Within r2SCAN meta-GGA, ScSe (Fm-3m) (on the lattice of LaSe) (remark: without LO-TO splitting) is found to have an ω_max(Γ) of 71 cm⁻¹. Within PET-MAD-S 1.6 (machine-learned potential), NiAs-type PV (P63/mmc, No. 194) is found to have an atomic volume of 13.3 Å^3/atom. In the lab, it shows a volume of 13.62 Å³/atom (diffraction). Within DFT (PBEsol), rhombohedral C2GeSi (R3m, No. 160) (biaxial ε∥ = +3%, (0001) plane) (remark: without LO-TO splitting) is found to have an ω_max(Γ) of 904 cm⁻¹. Within PBE+rVV10L, Nb2C (P-3m1) (at 12 GPa) is found to have an atomic volume of 13.4 Å^3/atom.